DFT results

Formula	Symmetry	System	Functional	Remark	Result	experiment
trigonal CaHfS3	P3m1, #156	-	WC	-	directional harmonic mean hole mass ⟨1/mh*⟩⁻¹ 0.570 m₀	-
cubic MgZnSc4O8	F-43m, #216	uniaxially strained by -2.4% along [001]	PBEsol	-	directional harmonic mean hole mass ⟨1/mh*⟩⁻¹ 1.235 m₀; energy relative to the unstrained structure 3.297 meV atom⁻¹; uniaxial tensile stress (negative in compression) -3.464 GPa	-
monoclinic ordered SnSe0.75Te0.25	Pm, #6	-	r2SCAN+rVV10	-	directional harmonic mean hole mass ⟨1/mh*⟩⁻¹ 0.329 m₀	-
SnC2O6	C2	+2.25% shear strain between [001] and [010]	PBEsol	-	directional harmonic mean hole mass ⟨1/mh*⟩⁻¹ 2.048 m₀; energy relative to the unstrained structure 0.227 meV atom⁻¹; shear stress σs 0.332 GPa	-
orthorhombic SnSi2C3	Cmc21, #36	-	GLLB-SC	-	directional harmonic mean hole mass ⟨1/mh*⟩⁻¹ 0.587 m₀	-
WSe3	P4/ncc	-1% biaxial strain in the (001) plane	PBE+D3(BJ)	-	directional harmonic mean hole mass ⟨1/mh*⟩⁻¹ 0.628 m₀; energy relative to the unstrained structure 2.383 meV atom⁻¹; half-trace of the in-plane stress tensor (compression negative) -1.373 GPa	-
rhombohedral Li2TaNbO6	R3, #146	applied [11-20]–[0001] shear of +2.25%	LDA	-	directional harmonic mean hole mass ⟨1/mh*⟩⁻¹ 1.924 m₀	-
LiCrSSe	R3m	-	PBE	-	directional harmonic mean hole mass ⟨1/mh*⟩⁻¹ 2.422 m₀; highest spin moment of any atom 2.952 Bohr magnetons	-
rhombohedral MoS2	-	-	r2SCAN+rVV10	-	directional harmonic mean hole mass ⟨1/mh*⟩⁻¹ 0.733 m₀	MoS2 (2H, P63/mmc): hole mass = 0.8 m_e (in the basal plane, 20 K, ARPES)
PbI2	-	ultrathin sheet	LDA	-	directional harmonic mean hole mass ⟨1/mh*⟩⁻¹ 0.996 m₀; average two-dimensional elastic modulus E2D 14.27 N/m	-
orthorhombic Y2Sc3Al2InN8	Pmm2, #25	-	PBEsol	-	directional harmonic mean hole mass ⟨1/mh*⟩⁻¹ 0.421 m₀	-
tetragonal Ge2ZrTiO6	P4/mmm, #123	-	PBE	doubtful	directional harmonic mean hole mass ⟨1/mh*⟩⁻¹ 1.636 m₀	-
orthorhombic Ga6NP5	C222, #21	-	GLLB-SC	-	directional harmonic mean hole mass ⟨1/mh*⟩⁻¹ 0.256 m₀	-
TeSiO4	Cmmm	-	PBEsol	doubtful: the gap is so narrow that the bands may be inverted	directional harmonic mean hole mass ⟨1/mh*⟩⁻¹ 0.511 m₀	-
trigonal CdZn5SeTe5	P3m1, #156	+0.8% biaxial strain parallel to (11-20)	PBEsol	-	directional harmonic mean hole mass ⟨1/mh*⟩⁻¹ 0.230 m₀; energy relative to the unstrained structure 1.000 meV atom⁻¹; half-trace of the in-plane stress tensor (compression negative) 0.719 GPa	-
Li6CdO4	P42/nmc	on the lattice of Li6ZnO4	PBEsol+U	-	directional harmonic mean hole mass ⟨1/mh*⟩⁻¹ 1.753 m₀	-
SnPBr	P3m1	-	LDA	-	directional harmonic mean hole mass ⟨1/mh*⟩⁻¹ 0.577 m₀	-
tetragonal CaHfO2S	P4/mmm, #123	-	WC	doubtful	directional harmonic mean hole mass ⟨1/mh*⟩⁻¹ 1.601 m₀	-
MgCd2ZnO4	R3m	-	r2SCAN	-	directional harmonic mean hole mass ⟨1/mh*⟩⁻¹ 0.497 m₀	-
trigonal BiGe2SbTe5	P3m1, #156	-	LDA	doubtful: the gap is so narrow that the bands may be inverted	directional harmonic mean hole mass ⟨1/mh*⟩⁻¹ 0.028 m₀	-
monoclinic PbHf2SiO8	Pm, #6	at the lattice parameters of TiHf2SiO8	PBEsol	-	directional harmonic mean hole mass ⟨1/mh*⟩⁻¹ 2.626 m₀	-
MgBiSbSe4	C2/m	+2% uniaxial strain along [100]	PBEsol	doubtful: the differences between the cells may be largely numerical noise or rounding	directional harmonic mean hole mass ⟨1/mh*⟩⁻¹ 0.974 m₀	-
rhombohedral InGaSSe	R3m, #160	-	r2SCAN+D3(BJ)	-	directional harmonic mean hole mass ⟨1/mh*⟩⁻¹ 0.332 m₀	-
Bi2Sb2SeTe5	-	ultrathin sheet	PBE	doubtful	directional harmonic mean hole mass ⟨1/mh*⟩⁻¹ 1.001 m₀	-
rhombohedral AgTaO3	R-3c, #167	-	revTPSS	-	directional harmonic mean hole mass ⟨1/mh*⟩⁻¹ 1.731 m₀	-
tetragonal Sr3Ti2SnO9	P4/mmm, #123	+1.5% biaxial strain parallel to (001)	PBE	doubtful	directional harmonic mean hole mass ⟨1/mh*⟩⁻¹ 1.227 m₀	-
tetragonal ordered Zr0.5Ti0.5O2	P-4m2, #115	under an applied pressure of 20 GPa	PBE	doubtful	directional harmonic mean hole mass ⟨1/mh*⟩⁻¹ 1.269 m₀	-
cubic LaBiAl2O6	Fm-3m, #225	-	r2SCAN	doubtful	directional harmonic mean hole mass ⟨1/mh*⟩⁻¹ 1.269 m₀	-
Ba2AlTaO6	P4/mmm	+1% biaxial strain in the (001) plane	r2SCAN	doubtful	directional harmonic mean hole mass ⟨1/mh*⟩⁻¹ 1.394 m₀	-
cubic Ba2HfZrO6	Fm-3m, #225	+3% [110] uniaxial strain, lateral dimensions fixed	PBE	-	directional harmonic mean hole mass ⟨1/mh*⟩⁻¹ 1.258 m₀; energy relative to the unstrained structure 10.74 meV atom⁻¹; uniaxial tensile stress (negative in compression) 7.730 GPa	-
monoclinic GeO2	C2/c, #15	+1% biaxial strain parallel to (001)	PBEsol+D3(BJ)	doubtful	directional harmonic mean hole mass ⟨1/mh*⟩⁻¹ 5.518 m₀	-
hexagonal K3P	P63/mmc, #194	-	PBE+D3	doubtful: the gap is so narrow that the bands may be inverted	directional harmonic mean hole mass ⟨1/mh*⟩⁻¹ 1.623 m₀	-